Ge2 Pb1 Si1 [P3m1] by PET-OMat-S (machine-learned potential) -> V/N 27.4 A^3/atom
BaPbHfZrO6 [Pmmm] by MACE-MPA-0+D3(BJ) (machine-learned potential) -> V/N 14.7 A^3/atom
ordered GaP0.75As0.25 [Amm2] by GGA-PBEsol -> V/N 20.7 A^3/atom
MgCdZn2SeTe3 [Pm] by PET-OMAD-S+D3(BJ) (machine-learned potential) -> V/N 28.1 A^3/atom
Al8 K1 La1 [C2/m] by GGA-PBE -> V/N 22.2 A^3/atom
Cd3 S1 Se2 Te1 Zn1 [Cm] by LDA -> V/N 26.3 A^3/atom
L12 CuPt3 by MEAM (force field) -> V/N 14.4 A^3/atom
In3 Ni1 Pd1 [P3m1] by PET-OMat-S (machine-learned potential) -> V/N 19.5 A^3/atom
α-NaVO3 [C2/c] by PET-MAD-S 1.6 (machine-learned potential) -> V/N 13.8 A^3/atom [experiment: NaVO3 (Cc): volume = 13.74 Å³/atom (diffraction)]
Al3 As3 Ga1 N1 [Cm] by SevenNet-0 (machine-learned potential) -> V/N 19.7 A^3/atom
Hf2ZrSe6 [C2/m] by vdW-DF-C09 -> V/N 24.5 A^3/atom
K2 O8 Rb1 Ta1 [I-4] by MACE-MPA-0 (machine-learned potential) -> V/N 17.0 A^3/atom
Ga2 In2 S1 Se3 [Cm] by PBE+D3 -> V/N 27.3 A^3/atom
Hf1 N2 O1 Si1 [Cm] by MACE-MPA-0 (machine-learned potential) -> V/N 14.3 A^3/atom
Zn5SeTe4 [R3m] by Stillinger-Weber (force field) -> V/N 27.2 A^3/atom
C2 N6 Nb1 Ta2 W5 [I4mm] by PET-OMAD-S (machine-learned potential) (remark: doubtful: it relaxed to a cell whose proportions differ from the given one's by over 8%) -> V/N 10.5 A^3/atom
Ag5 Na3 Se4 [P-43m] by GGA-PBE -> V/N 23.2 A^3/atom
Si2GeN4 [P21/m] by PET-OMat-S+D3(BJ) (machine-learned potential) -> V/N 11.1 A^3/atom
In1 Na1 Te2 [I4/mcm] by GGA-PBEsol -> V/N 30.1 A^3/atom [experiment: volume = 31.53 Å³/atom (diffraction)]
alpha-cristobalite silicon(IV) oxide by GGA-PBEsol -> V/N 14.7 A^3/atom [experiment: volume = 14.11 Å³/atom (10 K, diffraction)]
Al5InN2P4 [Pm] by r²SCAN -> V/N 17.5 A^3/atom
rock-salt lead monosulfide by WC -> V/N 26.2 A^3/atom [experiment: volume = 26.06 Å³/atom (250 K, diffraction)]
As1 Cu6 Sb1 Se8 [Amm2] by MACE-MPA-0 (machine-learned potential) -> V/N 22.9 A^3/atom
zinc-blende Si0.5Ge0.5 [F-43m] by GFN1-xTB (tight binding) -> V/N 23.1 A^3/atom